Simulation summary

Task: estimate the SCAN result for YbFCl (space group No. 129) (external pressure of 12 GPa) (remark: 4f levels left out).
Answer: m_h* (harmonic average over directions) 0.979 m_0 and median energy of optical excitations 11.67 eV

Q: What does HSE06 give for Al3Ni4W (space group No. 139) (uniaxial strain ∥ [001]: -1%)?
A: The calculated band-gap energy is 0.00 eV.

Q: What does PBEsol give for GaNbTiC (space group No. 187)?
A: The D(E) averaged from about 0.2 eV below to about 0.2 eV above E_F is 0.309 states/eV per atom, the arithmetic mean of the Voigt and Reuss shear moduli is 114.2 GPa, the Hill Young's modulus E_H is 281.4 GPa, the elastic stiffness c11 is 323.3 GPa, the elastic stiffness c12 is 107.2 GPa and the elastic stiffness c13 is 106.8 GPa.

Task: estimate the r2SCAN result for AlPrBaO4 (space group No. 42) (remark: doubtful: the cell isn't fully relaxed).
Answer: volume 13.3 A^3/atom

Q: What does r2SCAN give for Li2ThBi2 (space group P-3m1)?
A: The m_h* (harmonic average over directions) is 0.292 m_0, the arithmetic mean of the Voigt and Reuss shear moduli is 24.56 GPa, the Hill Young's modulus E_H is 60.87 GPa, the elastic stiffness c11 is 78.83 GPa and the elastic stiffness c12 is 19.69 GPa.

Q: What does r2SCAN give for cubic Laves phase W2Hf?
A: The Poisson's ratio ν_H in the Hill approximation is 0.308, the aggregate compressional wave velocity V_P is 4.737 km/s, the polycrystalline shear wave velocity is 2.493 km/s and the Debye temperature Θ_D from the average sound velocity is 315.6 K.

Q: What does SOGGA give for ordered Pd2In0.5Ga2.5 (space group No. 8)?
A: The volume is 16.4 A^3/atom.

Q: What does LDA give for Pt3V (space group No. 221)?
A: The elastic stiffness c12 is 231.7 GPa, the elastic stiffness c44 is 161.2 GPa, the maximum local spin moment is 1.276 Bohr magnetons, the Poisson's ratio ν_H in the Hill approximation is 0.308, the aggregate compressional wave velocity V_P is 5.007 km/s and the polycrystalline shear wave velocity is 2.635 km/s.
Measurements on Pt3V (phase not stated) find an ordered moment of 1 μB (for V, 1.7 K, atomically ordered).

Q: What does r2SCAN+rVV10 give for Co3GeO4 (space group No. 121)?
A: The D(E) averaged from about 0.2 eV below to about 0.2 eV above E_F is 0.304 states/eV per atom, the spin polarisation in the vicinity of the Fermi level is -83.92 % and the maximum local spin moment is 2.276 Bohr magnetons.

Q: What does MACE-MPA-0 (machine-learned potential) give for Al2CuCo3 (space group No. 156) (external pressure of 4.5 GPa)?
A: The volume is 11.7 A^3/atom.

Q: What does vdW-DF give for tetragonal YC2 (space group No. 139) (shear strain of +5.4% between the [100] and [001] directions)?
A: The D(E) averaged from about 0.2 eV below to about 0.2 eV above E_F is 0.262 states/eV per atom and the Fermi velocity averaged over the Fermi surface is 9.019 10⁵ m/s.

Task: estimate the LDA result for CuPtRh6 (space group No. 12).
Answer: D(E) averaged from about 0.2 eV below to about 0.2 eV above E_F 1.277 states/eV per atom

Task: estimate the r2SCAN result for MnCs2Br4 (space group No. 139) (remark: not the ground state).
Answer: volume 37.3 A^3/atom
In experiments on MnCs2Br4 (Pnma), the volume is 38.27 Å³/atom (diffraction).

Q: What does PET-MAD-S 1.6 (machine-learned potential) give for In4GaSb5 (space group R-3m)?
A: The enthalpy of formation is -0.02 eV atom⁻¹.

Q: What does BLYP give for CuAlBaS3 (space group No. 63)?
A: The effective mass of electrons is 0.31 m_0.

Task: estimate the r2SCAN result for YCO (space group No. 12).
Answer: effective mass of electrons 0.80 m_0